Calculated properties

Task: estimate the rev-vdW-DF2 result for Br₂Cl₂Cs₂Pt [Pmm2, orthorhombic].
Answer: formation energy -1.44 eV per atom

Task: estimate the r²SCAN+rVV10 result for ZrV2S2Se4 [C2/m].
Answer: formation energy -1.13 eV per atom

Q: What does RPA@r²SCAN give for hexagonal gallium mononitride?
A: The formation energy is -0.64 eV per atom.
Experimentally, it has a formation enthalpy of -130 kJ/mol, or -0.67 eV per atom (a quantity whose measured values have been debated).

Task: estimate the MACE-MPA-0 (machine-learned potential) result for Mg₂Y [P6/mmm, hexagonal].
Answer: formation energy -0.08 eV per atom
In experiments on Mg2Y (P63/mmc), the formation enthalpy is -42.61 kJ/mol (calorimetry).

Q: What does HSE06+D3(BJ) give for NbS₃TeW [P3m1, trigonal]?
A: The formation energy is -0.90 eV per atom.

Q: What does LDA give for AlSi₂Zr₆ [P6̄2m, hexagonal]?
A: The formation energy is -0.58 eV per atom.

Q: What does GGA-PBEsol give for RhTa₂Zr₂ [I4/mmm, tetragonal]?
A: The formation energy is -0.32 eV per atom.

Q: What does r²SCAN+D3(BJ) give for Mg2Ga2Se3Te2 [P-3m1]?
A: The formation energy is -0.94 eV per atom.

Task: estimate the optPBE-vdW result for ordered MgAl₀.₇₅Ga₀.₂₅AsO [P1, triclinic].
Answer: formation energy -1.55 eV per atom

Task: estimate the r²SCAN+D3(BJ) result for BaBi₂GaLi [I4̄m2, tetragonal] (remark: doubtful: it includes the strain energy of another functional's geometry).
Answer: formation energy -0.66 eV per atom

Q: What does PET-OMAD-S (machine-learned potential) give for AlMgS₄Sc [Imma, orthorhombic]?
A: The formation energy is -1.51 eV per atom.

Task: estimate the HSE result for LaPd₂Y [Amm2, orthorhombic] (remark: doubtful: it includes the strain energy of another functional's geometry).
Answer: formation energy -1.00 eV per atom

Task: estimate the HSE result for Mg5S3SeTe [Imm2].
Answer: formation energy -1.40 eV per atom

Q: What does rev-vdW-DF2 give for Al₂MgTe₄ [R3̄m, rhombohedral]?
A: The formation energy is -0.54 eV per atom.

Task: estimate the BEEF-vdW result for As₅GaIn₆Sb₂ [R3m, rhombohedral] (remark: doubtful: it includes the strain energy of another functional's geometry).
Answer: formation energy -0.17 eV per atom

Q: What does optB88-vdW give for Hf2InN [P63/mmc]?
A: The formation energy is -1.17 eV per atom.

Task: estimate the r²SCAN result for CuF₂Li₄N [Immm, orthorhombic].
Answer: formation energy -1.58 eV per atom

Task: estimate the GGA-PBEsol result for ordered Na₀.₇₅Li₀.₂₅HSe [P1, triclinic].
Answer: formation energy -0.58 eV per atom

Q: What does LDA give for SrCuGa [P63/mmc]?
A: The formation energy is -0.26 eV per atom.

Q: What does PET-OMat-S (machine-learned potential) give for AsBBaIr₂ [I4mm, tetragonal]?
A: The formation energy is -0.56 eV per atom.

Q: What does HSE give for ordered Ta₀.₅Nb₀.₅W₃ [P4/mmm, tetragonal]?
A: The formation energy is -0.08 eV per atom.

Q: What does LDA give for Be4CdZn3S8 [P3m1] (remark: doubtful: it includes the strain energy of another functional's geometry)?
A: The formation energy is -0.94 eV per atom.

Task: estimate the GGA-PBEsol result for Ba₃Fe₂PbS₉ [P3̄m1, trigonal].
Answer: formation energy -0.94 eV per atom

Task: estimate the OFR2 result for C₅Nb₂TiW₂ [P3m1, trigonal].
Answer: formation energy -0.27 eV per atom